Calculated properties

As measured, GdPt2 (Fd-3m) has a formation enthalpy of -299.9 kJ/mol (powder, direct synthesis calorimetry). With RPBE, we obtain for cubic Laves phase GdPt$_2$ a formation energy from the elements of -1.08 eV/atom.
With BEEF-vdW, we obtain for rhombohedral NaInO$_2$ (No. 166) a formation energy from the elements of -1.66 eV/atom.
Calculations on TaPt3 (P21/m) with B3LYP yield a formation energy from the elements of -0.83 eV/atom.
When Mn3O4 (I41/amd) is measured, the formation enthalpy is -1387 kJ/mol (298 K). With r²SCAN, we obtain for α-Mn$_3$O$_4$ a formation energy from the elements of -2.07 eV/atom.
Calculations on marcasite-type RuAs2 (Pnnm) with OFR2 yield a formation energy from the elements of -0.44 eV/atom.
Measurements on FeSO4 (phase not stated) find a formation enthalpy of -928.4 kJ/mol (298 K). Calculations on β-FeSO$_4$ with r2SCANh yield a formation energy from the elements of -1.58 eV/atom.
Experimentally, HfRu (Pm-3m) has a formation enthalpy of -183.6 kJ/mol (calorimetry). Calculations on B2 HfRu (Pm-3m) with HSE yield a formation energy from the elements of -1.04 eV/atom.
As measured, FeSe2 (Pnnm) has a formation enthalpy of -109 kJ/mol (give or take 0.052, at 298 K). With OFR2, we obtain for marcasite-type FeSe$_2$ (No. 58) a formation energy from the elements of -0.44 eV/atom.
With optB86b-vdW, we obtain for triclinic Tl$_4$Ta$_2$S$_{11}$ (No. 2) a formation energy from the elements of -0.61 eV/atom.
Calculations on monoclinic GdCd$_4$O(BO$_3$)$_3$ (No. 8) with HSE yield a formation energy from the elements of -2.09 eV/atom.
As measured, Y2SiO5 (C2/c) has a formation enthalpy of -2868 kJ/mol, or -3.716 eV/atom (high-temperature drop solution calorimetry). Calculations on X2-Y$_2$SiO$_5$ with PBE+D3 yield a formation energy from the elements of -3.44 eV/atom.
Calculations on Nb3Se5Cl7 (P21/m) with vdW-DF2 yield a formation energy from the elements of -1.15 eV/atom.
As measured, ZrCl3 (phase not stated) has a formation enthalpy of -171 kcal/mol (298 K). Calculations on hexagonal ZrCl$_3$ (No. 193) with rev-vdW-DF2 yield a formation energy from the elements of -1.94 eV/atom.
When TiAl3 (I4/mmm) is measured, the formation enthalpy is -35 kcal/mol, or -0.379 eV/atom (298 K). With RPA, we obtain for D022 TiAl$_3$ (No. 139) (with r2SCAN cell and atomic positions) (remark: from hcp Ti) a formation energy from the elements of -0.40 eV/atom.
Calculations on mullite-type Bi$_2$Ga$_4$O$_9$ with optB86b-vdW yield a formation energy from the elements of -1.77 eV/atom.
Calculations on LuCd4O(BO3)3 (Cm) with RPBE yield a formation energy from the elements of -1.87 eV/atom.
When Cu3Au (Pm-3m) is measured, the formation enthalpy is -26.8 kJ/mol, or -0.0694 eV/atom (L12). Calculations on L12 Cu$_3$Au (No. 221) with r²SCAN yield a formation energy from the elements of -0.04 eV/atom.
Measurements on CuWO4 (P-1) find a formation enthalpy of -1105 kJ/mol (298 K). With r2SCAN+rVV10, we obtain for triclinic CuWO$_4$ a formation energy from the elements of -1.83 eV/atom.
Experimentally, Pt5Se4 (P21/c) has a formation enthalpy of -241.67 kJ/mol. With AM05, we obtain for monoclinic Pt$_5$Se$_4$ (No. 14) a formation energy from the elements of -0.30 eV/atom.
Calculations on Heusler Rh2CuSn (Fm-3m) with r2SCAN, corrected for spin-orbit coupling yield a formation energy from the elements of -0.36 eV/atom.
Calculations on monoclinic Pr$_2$Te$_4$O$_{11}$ (No. 15) with MS2 yield a formation energy from the elements of -1.89 eV/atom.
Calculations on monoclinic Tl$_3$CuNb$_2$Se$_{12}$ (No. 14) with r2SCAN-L yield a formation energy from the elements of -0.53 eV/atom.
In experiments on TaC (Fm-3m), the formation enthalpy is -144.1 kJ/mol (compiled thermochemical value). With OFR2, we obtain for rock-salt TaC (No. 225) a formation energy from the elements of -0.68 eV/atom.
With PBE+D3, we obtain for monoclinic Bi$_7$O$_5$F$_{11}$ (No. 5) a formation energy from the elements of -2.09 eV/atom.